Within GFN1-xTB (tight binding), wurtzite aluminum phosphide (-2.25% biaxial strain in (0001), no Poisson relaxation) is found to have an E_strained − E_unstrained of 12.45 meV per atom and an average of the two in-plane principal stresses (tension taken as positive) of -4.360 GPa.
Within GGA-PBEsol, the Sc-Fe-Al-Sn compound Sc2FeAl4Sn2 in I4/mmm, #139 is found to have a volume of 19 A^3/atom.
Within HSE06, silver gallium sulfide in P3m1, #156 (uniaxially strained by +3% along [11-20]) is found to have an average lateral strain of -0.828 %.
Within r²SCAN, SnZn4Se5 (tin zinc selenide) in I4/mmm, #139 (at 5 gigapascals) is found to have a unit-cell edge length a of 3.811 Å, a unit cell dimension c of 26.53 Å, a ρ of 6.680 g/cc, a mean distance to the closest neighbouring atom of 2.580 Å, a minimum distance from Sn to its nearest neighbors of 2.695 Å and a maximum first-shell bond length around tin of 2.783 Å.
CoI3 in C2/m was studied in rev-vdW-DF2, where its direction-averaged hole mass mh (harmonic mean) equals 1.421 m_e.
Cu2SO3 in P21/c (-0.8% biaxial strain in the (010) plane) was studied in GGA-PBEsol, where its median optical transition energy equals 5.308 eV, its E_strained − E_unstrained equals 0.718 meV per atom and its average of the two in-plane principal stresses (tension taken as positive) equals -0.956 GPa.
Within r²SCAN+rVV10, GeAt2 in P63mc, #186 is found to have an effective mass of electrons of 0.18 m_e.
TiZr2N in Immm was studied in WC, where its D(E) averaged from about 0.2 eV below to about 0.2 eV above EF equals 0.795 states/eV per atom and its average Fermi velocity equals 2.826 10⁵ m/s.
the Hf-Fe-Cu compound Hf4FeCu3 in Pmmm, #47 (+0.8% (001) biaxial strain) was studied in PET-OMat-S (machine-learned potential), where its E_strained − E_unstrained equals 1.306 meV per atom and its average of the two in-plane principal stresses (tension taken as positive) equals 1.562 GPa.
the Ca-Au-Ni compound CaAu3Ni2 in P6/mmm, #191 was studied in vdW-DF-cx, where its D(E) averaged from about 0.2 eV below to about 0.2 eV above EF equals 0.673 states/eV per atom and its largest on-site spin moment equals 0.000 μ_B.
lithium disulfide in P63/mmc, #194 was studied in GGA-PBEsol, where its B0 equals 39 GPa.
CoBiO3 (cobalt bismuth oxide) in Pm-3m, #221 was studied in SCAN, where its largest on-site spin moment equals 0.000 μ_B. Experimentally, CoBiO3 (tetragonal, P4mm) has an ordered moment of 2.93 μB (for Co, 300 K).
Within r²SCAN, the Y-Ni-In compound YNiIn in P-62m, #189 (+3% (10-10) biaxial strain) is found to have a unit cell dimension c of 3.880 Å, a ρ of 7.042 g/cc, a mean distance to the closest neighbouring atom of 2.797 Å, a minimum distance from Y to its nearest neighbors of 2.913 Å, a maximum first-shell bond length around yttrium of 3.333 Å and a strain component in the direction normal to (10-10) of -2.952 %. Experimentally, unstrained YNiIn (Fe2P type, P-62m) has a = 7.486, c = 3.784 Å.
CO2 in Cc was studied in evGW0@r²SCAN, where its theoretical Eg^dir equals 11.34 eV.
Within r²SCAN+SOC, Pt2LaSbAs in P4/nmm, #129 is found to have a D(E) averaged from about 0.2 eV below to about 0.2 eV above EF of 0.311 states/eV per atom.
K2BaCd2Te4 (potassium barium cadmium telluride) in C2/m, #12 was studied in GGA-PBEsol, where its theoretical bandgap energy equals 1.3 eV.
Within r²SCAN, CdZn2Hg3S3Se3 in Cm, #8 is found to have a direction-averaged hole mass mh (harmonic mean) of 0.156 m_e.
Within GGA-PBEsol, KPrS2 (potassium praseodymium sulfide) in R-3m, #166 is found to have a ρ of 3.782 g/cc, a mean distance to the closest neighbouring atom of 2.910 Å, a unit-cell edge length a of 4.138 Å, a unit cell dimension c of 21.68 Å and an average nearest-neighbor distance at the 6-coordinate Pr site of 2.814 Å. When it is measured, a = 4.185, c = 21.75 Å (α-NaFeO2 type, X-ray diffraction).
Within rVV10, C4H9N7 in P21/m, #11 is found to have a volume of 9 A^3/atom. Experiment gives C4H9N7 (P21/m) a volume of 9.42 Å³/atom (273 K, diffraction).
Within r²SCAN, WNb2Si3C6 in P3m1, #156 (+2.25% shear deformation between [11-20] and [0001]) is found to have a mean distance to the closest neighbouring atom of 1.945 Å, a minimum distance from C to its nearest neighbors of 1.891 Å and a maximum first-shell bond length around carbon of 2.163 Å.
Within PET-OMat-S (machine-learned potential), Hf3Si3N8 in R3, #146 is found to have an E_f of -1.2 eV/atom.
the Fe-Hg compound Fe5Hg in Cmmm, #65 was studied in LDA (VWN), where its D(E) averaged from about 0.2 eV below to about 0.2 eV above EF equals 0.836 states/eV per atom, its spin polarization ratio near the Fermi energy equals -29.62 % and its largest on-site spin moment equals 2.451 μ_B.
Within r²SCAN, CrSi in P213 (+3% biaxial strain in the (110) plane) is found to have an average of the two in-plane principal stresses (tension taken as positive) of 11.84 GPa.
B2 PdMn in Pm-3m, #221 (-3% (111) biaxial strain) was studied in HSE06 (remark: not the ground state), where its net magnetic moment μ equals 2.4 Bohr magnetons per atom.